Computed values

| Compound | Space group | System | Method | Remark | Result | experimental value |
|---|---|---|---|---|---|---|
| kyanite (Al₂SiO₅) | - | - | PBE+D3 | - | volume 9 Å³ per atom | volume 9.13 Å³/atom (diffraction) |
| CdGe₂Br₆ | P3̄m1 | - | rVV10 | - | volume 30 Å³ per atom | - |
| Ni2AgIn3 | Cmmm | - | PBEsol | - | calculated band gap 0.0 eV | - |
| MgCd₂ZnTe₄ | Pm | at 6 GPa | PBE0@PBE | - | calculated band gap 2.8 eV | - |
| Hf₃SnO₈ | Pmm2 | - | PBE | doubtful | hole mass (harmonic mean over directions) 1.335 m_e | - |
| PtPb | P63/mmc | - | r²SCAN | - | volume 22 Å³ per atom | volume 21.49 Å³/atom (diffraction) |
| WSSe | P3̄m1 | - | optB88-vdW | - | formation energy -0.7 eV per atom | - |
| BiSbTe3 | P2/m | - | PBE+D3(BJ) | - | lattice constant a 7.508 Å; lattice constant b 4.325 Å; lattice constant c 10.36 Å; density 7.258 g/cm³; mean distance to the nearest neighbour 3.053 Å; β of the conventional cell 104.0 ° | - |
| HfNb3Mo2C3 | P3m1 | - | r²SCAN | - | density of states within about 0.2 eV of the Fermi level 0.473 states/eV per atom | - |
| Hg3Sb2P4 | P-43m | - | MACE-MPA-0 (machine-learned potential) | - | shear modulus (Hill average) 9.14 GPa; Young's modulus (Hill average) 25.73 GPa; elastic constant C11 61.22 GPa; elastic constant C12 39.08 GPa; elastic constant C44 8.04 GPa; Poisson's ratio (Hill average) 0.408 | - |
| HfSnO₄ | Cmmm | +0.8% biaxial strain in the (010) plane | PBEsol | - | volume 12 Å³ per atom | - |
| GaB₃As₂Sb₂ | P3m1 | - | r²SCAN+D3(BJ) | - | density of states within about 0.2 eV of the Fermi level 0.037 states/eV per atom | - |
| zinc-blende CdSe | F4̄3m | - | LAK | - | volume 30 Å³ per atom | CdSe (P63mc): volume 28.05 Å³/atom (diffraction) |
| NaNiGe₂O₆ | C2/c | - | r²SCAN | - | largest spin moment on one atom 1.160 μB | - |
| CuZn2InSe4 | I-42m | at 1 GPa | PET-MAD-S 1.6+D3(BJ) (machine-learned potential) | - | lowest optical phonon at the zone centre (negative if imaginary) 60.72 cm⁻¹ | - |
| ordered Cd₀.₂Zn₀.₈S | I4̄m2 | - | PBEsol | - | hole mass (harmonic mean over directions) 0.338 m_e | - |